DFT results

ZnGa4As4S (R3m); DFT-HSE06; calculated band gap 1.50 eV
monoclinic lithium bismuth niobium oxide (LiBi4Nb3O14) (C2/c); evGW0; calculated band gap 4.39 eV [experiment: band gap 3.0 eV (UV-visible spectra)]
orthorhombic yttrium gallium sulfide (Y2GaS) (Cmcm); DFT-HSE06; calculated band gap 0.00 eV
Ti8O13 (R-3), start: r²SCAN; GW (G0W0 from r²SCAN); calculated band gap 0.49 eV
tetragonal palladium arsenide (Pd3As) (I-4); DFT-r2SCAN; calculated band gap 0.00 eV
ZrSe5 (Cmcm); rev-vdW-DF2 (remark: without spin-orbit coupling); calculated band gap 0.00 eV
monoclinic zirconium selenide (Zr2Se3) (C2/m); r²SCAN+rVV10; calculated band gap 0.00 eV
orthorhombic perovskite BaTiO3; DD-RSH-CAM with spin-orbit coupling; calculated band gap 4.74 eV [experiment: BaTiO3 (P4mm): band gap 3.3 eV (n-type)]
monoclinic Ga7BN8 (Cm); DFT-HSE06; calculated band gap 3.40 eV
rhombohedral potassium cadmium phosphide (K4CdP2) (R-3m); DFT-r2SCAN; calculated band gap 1.17 eV
tetragonal copper zinc aluminum selenide (CuZn2AlSe4) (I-42m); r²SCAN+rVV10; calculated band gap 1.50 eV
La2O2Te (I4/mmm); r²SCAN+rVV10; calculated band gap 2.46 eV
LiLa2NbO6 (P21/c); DFT-HSE06; calculated band gap 5.16 eV
orthorhombic ordered Ga0.5Al0.5N (Pna21); DD-RSH-CAM with spin-orbit coupling; calculated band gap 5.05 eV
orthorhombic bismuth tantalum oxide (BiTaO4) (Pnna); DFT-HSE06; calculated band gap 4.54 eV [experiment: BiTaO4 (phase not stated): band gap 2.7 eV]
trigonal CaSb4Te7 (P-3m1); HSE06+D3 (remark: without spin-orbit coupling); calculated band gap 0.45 eV
rhombohedral scandium indium selenide (Sc2In2Se) (R-3m); DFT-PBEsol; calculated band gap 0.00 eV
matlockite-type BaBrF (P4/nmm); G0W0 with spin-orbit coupling; calculated band gap 7.60 eV [experiment: band gap 8.3 eV (excitation spectrum threshold)]
tetragonal NdTeF (P4/nmm); r²SCAN+rVV10 (remark: 4f levels left out); calculated band gap 0.80 eV
monoclinic intermetallic Au3Cd7 (C2/m), non-spin-polarized; DFT-r2SCAN; calculated band gap 0.00 eV
orthorhombic barium palladium sulfide (BaPdS2) (Cmcm); DFT-HSE06; calculated band gap 1.19 eV
monoclinic Ce2Si2O7; DFT-r2SCAN; calculated band gap 0.79 eV
β-GaO(OH) (Pmn21); DFT-HSE06; calculated band gap 5.30 eV [experiment: GaO(OH) (α, Pnma): optical gap 5.27 eV (direct allowed transition, sol-gel dip-coated film on quartz, UV-VIS absorption)]
tetragonal cadmium manganese telluride (Cd4MnTe5) (I-4); DFT-HSE06; calculated band gap 1.87 eV [experiment: Cd4MnTe5 (alloy, F-43m): band gap 1.72 eV (UV-visible-NIR absorption edge)]
monoclinic Li4Sr3Si2N6 (C2/m); DFT-r2SCAN; calculated band gap 2.54 eV
rhombohedral ordered Cd0.5Zn0.5Se0.5S0.5 (R3m); G0W0 with spin-orbit coupling; calculated band gap 1.83 eV [experiment: Cd0.5Zn0.5Se0.5S0.5 (wurtzite, P63mc): band gap 2.45 eV (film, 300 K, optical transmission)]
ilmenite AgSbO3; DD-r²SCANH with spin-orbit coupling; calculated band gap 2.81 eV [experiment: band gap 2.5 eV (ilmenite, ceramic, 300 K, spectroscopic ellipsometry)]
Ba2ThSe4 (Pbam); DFT-HSE06; calculated band gap 2.83 eV
PbZrO4 (I41/a); PBE0; calculated band gap 3.87 eV
triclinic sodium tin oxide (Na4SnO4) (P-1); PBE0; calculated band gap 4.52 eV
Li2Mg3Ti6O16 (P21); an optimally tuned hybrid; calculated band gap 5.71 eV
orthorhombic potassium gadolinium copper selenide (KGd2CuSe4) (Cmcm); DFT-HSE06; calculated band gap 1.71 eV